We ran HLE17 on F5 Rb1 [#141] and found that its calculated smallest direct gap is 1.267 eV.
Measurements on unstrained AgCd2GaS4 (Pmn21) find a band gap of 2.28 eV (single crystal, 297 K, optical absorption edge). When wurtz-stannite AgCd2GaS4 (uniaxial strain ε = -3.6% along [001]) is calculated with DFT-LDA, the calculated smallest direct gap is 0.968 eV.
When MgBe2S3 [Cc] is calculated with SCAN, the calculated smallest direct gap is 3.832 eV.
We ran r2SCAN meta-GGA on Pb4 S3 Se2 Sn1 [#139] (ε_biax = +1.2% in the (110) plane) and found that its calculated smallest direct gap is 0.427 eV.